Calculated properties

We ran DFT-LDA on a MnNiAl2(110) slab (space group P4/mmm) (3.9 Å film) and found that its net spin moment is 0.58 μ_B/atom.
We ran PBE+D3(BJ) on Al3GaSb3Bi (space group Pmm2) (remark: doubtful: it includes the strain energy of another functional's geometry) and found that its formation energy from the elements is -0.03 eV atom⁻¹.
When Cu3AlIn2O6 (space group C2/m) is calculated with r²SCAN, the highest Γ-point phonon frequency of the simulation cell is 707.2 cm^-1 and the energy relative to the composition-weighted average of CuInO2 and CuAlO2 in their R-3m forms is 31.82 meV per atom.
When CoNiCu (space group P3m1) is calculated with WC, the mean density of states in a window of roughly ±0.4 eV centred on E_F is 1.043 states/eV per atom, the spin polarization around the Fermi energy is -63.08 % and the largest local magnetic moment (spin contribution) is 1.596 μB.
When boron replacing carbon (next to 4 Si) in WSiC2 (space group P3m1) (1 in 16) is calculated with GGA-PBEsol, the mean density of states in a window of roughly ±0.4 eV centred on E_F is 0.284 states/eV per atom.
We ran RPBE on a ScAlN2(001) slab (space group I41/amd) (8.4 Å film) and found that its conduction band minimum below the vacuum level is 2.24 eV.
We ran r²SCAN on rock-salt indium nitride and found that its longitudinal wave speed c_L in a polycrystal is 6.265 km/s, its isotropic aggregate V_S is 3.601 km/s and its θ_D from elastic constants is 511.6 K. Experiment gives InN (P63mc) a Debye temperature of 660 K (298 K).
We ran HSE06@PBE on a 2D slab of indium monotelluride (InTe) (space group R3m) (1 layer) and found that its theoretical E_gap is 2.22 eV. Measurements on InTe (P63/mmc) find a band gap of 1.8 eV (film, 2 layers, scanning tunnelling spectroscopy).
When a 2D slab of Bi3SbTe3Se3 is calculated with GGA-PBE (remark: doubtful: it includes the strain energy of another functional's geometry), the formation energy from the elements is -0.25 eV atom⁻¹.
When PbSi2C3 (space group Imm2) is calculated with GGA-PBE, the lattice constant a is 3.273 Å, the cell parameter along the b axis is 9.904 Å and the lattice parameter c is 4.704 Å.
When a neutral aluminum-on-scandium antisite in scandium aluminate (ScAlO3) (space group R3c) (40-atom cell) is calculated with PBE+D2, the theoretical max. energy gap near E_F is 4.721 eV and the theoretical E_gap (HOMO-LUMO) is 4.721 eV.
We ran GGA-PBEsol on Ge2BiSb3Te8 (space group Cm) and found that its lattice constant a is 13.39 Å, its cell parameter along the b axis is 6.021 Å, its lattice parameter c is 12.21 Å, its mass per unit volume is 6.471 g/cm^3, its avg. NN distance r_NN is 2.828 Å and its conventional unit-cell parameter β is 114.8 deg.
When TaNbAsP (space group Imm2) is calculated with optB88-vdW, the mean density of states in a window of roughly ±0.2 eV centred on E_F is 0.164 states/eV per atom.
When gallium replacing aluminum (site 2 of 5) in WCrAl10 (space group P312) (1 in 30) is calculated with r²SCAN, the mean density of states in a window of roughly ±0.4 eV centred on E_F is 0.224 states/eV per atom.
We ran GGA-PBE on Co substituting for Ru in Ru (space group Fm-3m) (1 in 27) and found that its mean density of states in a window of roughly ±0.4 eV centred on E_F is 1.044 states/eV per atom.
When zinc replacing gallium in gallium arsenide (GaAs) (space group P-3m1) (1 in 18) is calculated with PET-MAD-S 1.6 (machine-learned potential), the substitution energy E_sub is 0.19 eV.
When Pb2MgMoO6 (space group I4/m) is calculated with HSE, the theoretical E_gap is 2.27 eV.
When Al5P2As3 (space group Cm) is calculated with GGA-PBEsol, the lattice constant a is 13.12 Å, the cell parameter along the b axis is 3.959 Å and the lattice parameter c is 9.688 Å.
When a neutral C-on-Si antisite in SiC (space group I-4m2) (under +1% of biaxial strain in the (001) plane, 32-atom cell) is calculated with GGA-PBEsol, the mean outward displacement of first-shell atoms from the defect site is -0.221 Å and the maximum atomic displacement in the host lattice is 0.221 Å.
When WSSe (space group Cm) is calculated with GFN1-xTB (tight binding), the cell volume per atom is 17.9 Å³ per atom.
When the (11-20) surface of C2Si (space group P3m1) (8.8 Å film) is calculated with r2SCAN+rVV10, the conduction band minimum below the vacuum level is 4.89 eV.
We ran r²SCAN on a RuCuBC(010) slab (space group Amm2) (5.3 Å film) and found that its mean density of states in a window of roughly ±0.2 eV centred on E_F is 0.704 states/eV per atom.
When a beta-GaAlO3(100) slab (11.8 Å film) is calculated with HSE06@PBE, the E_vac − E_VBM is 8.51 eV.
We ran DFT-LDA on neutral hydrogen at an interstitial site in Zr2NbMoN4 (space group Pmm2) (32-atom cell) and found that its mean density of states in a window of roughly ±0.4 eV centred on E_F is 0.341 states/eV per atom.
When the (010) surface of ZrTiSi2 (space group Pmc21) (10.3 Å film) is calculated with GGA-PBEsol, the electron work function is 3.80 eV.
We ran SevenNet-l3i5 (machine-learned potential) on the (010) surface of monoclinic ZrO2 (space group P21/c) (10.5 Å film) and found that its specific surface energy is 2.02 J/m^2. When ZrO2 (monoclinic, P21/c) is measured, the mean surface energy is 3.4 J/m² (surface enthalpy, anhydrous surface, averaged over facets, calorimetry on nanoparticles).
We ran DFT-LDA on Ni4AuCuSn2 (space group R-3m) and found that its mean density of states in a window of roughly ±0.4 eV centred on E_F is 0.542 states/eV per atom.
When a 2D slab of In2TeSe is calculated with HSEsol, the theoretical max. energy gap near E_F is 1.794 eV and the theoretical E_gap (HOMO-LUMO) is 1.794 eV.
When zinc replacing copper (site 2 of 2) in famatinite Cu3SbS4 (8.33% Zn) is calculated with r²SCAN, the lattice constant a is 5.404 Å, the lattice parameter c is 10.75 Å, the avg. dopant–NN distance (4 neighbors) is 2.349 Å and the lattice volume change on a per-atom basis is 1.327 %.
We ran HSE06@PBE on a BiYO2Te(100) slab (space group I4mm) (7.8 Å film) and found that its E_vac − E_VBM is 4.30 eV.
When the (001) surface of Nb (space group Im-3m) (8.2 Å film) is calculated with GGA-PBE, the electron work function is 3.61 eV. Experiment gives it a work function of 4.02 eV (bcc, single crystal, (001) face).
We ran GGA-PBEsol on ScInN2 (space group P2/m) and found that its mean interatomic distance between indium and its 6 nearest neighbouring atoms is 2.312 Å.